Simulation summary

Cs2InNbSe4 (space group I-42m) by r²SCAN+rVV10 -> V/N 35.1 Å^3/atom
Tl3Cu8S7 (space group Pmm2) by r²SCAN -> V/N 18.7 Å^3/atom
monoclinic NiMn2Se4 (space group C2/m) by r²SCAN+rVV10 -> V/N 18.7 Å^3/atom
Mg5SeS4 (space group I4/m) by r²SCANh -> V/N 18.1 Å^3/atom
tetragonal Sr2CaCd (space group P4/mmm) by r²SCAN -> V/N 41.2 Å^3/atom
MnP-type WP (space group Pnma) by GGA-PBE -> V/N 14.7 Å^3/atom; vs experiment: volume = 14.39 Å³/atom (diffraction)
orthorhombic silver monoiodide (space group Pnma) by r²SCAN -> V/N 34.1 Å^3/atom; vs experiment: AgI (P6mm): volume = 34.45 Å³/atom (diffraction)
hexagonal strontium manganese trioxide (space group P6_3/mmc) by r²SCAN -> V/N 12.2 Å^3/atom
rhombohedral Ra2AcTaO6 (space group R-3) by r²SCANh -> V/N 17.3 Å^3/atom
triclinic Rb3Mo7S14Cl3 (space group P1) by r²SCAN+rVV10 -> V/N 22.0 Å^3/atom
monoclinic PaSe2Cl (space group P2_1/m) by optB86b-vdW -> V/N 26.1 Å^3/atom
orthorhombic TaRe2B (space group Cmcm) by GGA-PBE -> V/N 13.2 Å^3/atom
monoclinic Li2PdF6 (space group C2/m) by r²SCAN+rVV10 -> V/N 11.0 Å^3/atom; vs experiment: Li2PdF6 (P21/c): volume = 10.73 Å³/atom (diffraction)
rhombohedral CsTbS2 (space group R-3m) by r²SCAN -> V/N 29.3 Å^3/atom
hexagonal RbPd3Pb2 (space group P6/mmm) by r²SCAN -> V/N 23.9 Å^3/atom
hexagonal Hf5Sn3C (space group P6_3/mcm) by r²SCAN -> V/N 19.4 Å^3/atom
Hf2As3PS4 (space group R3m) by r²SCAN+rVV10 -> V/N 23.6 Å^3/atom
cubic La4Pb3 (space group I-43d) by GGA-PBE -> V/N 35.1 Å^3/atom; vs experiment: volume = 33.81 Å³/atom (diffraction)
tetragonal Ba3Pb2Bi2O12 (space group P4/mmm) by r²SCAN -> V/N 16.1 Å^3/atom
orthorhombic LaAgZn3 (space group Cmcm) by r²SCAN -> V/N 20.1 Å^3/atom
CsRbH2 (space group P4/mmm) by r²SCAN+rVV10 -> V/N 29.0 Å^3/atom
orthorhombic RhVCl6 (space group Fdd2) by GGA-PBE -> V/N 24.6 Å^3/atom
trigonal Mn2VF6 (space group P-31m) by r²SCAN+U -> V/N 12.6 Å^3/atom
cubic Li2Mg3Te4 (space group P-43m) by HSEsol -> V/N 29.8 Å^3/atom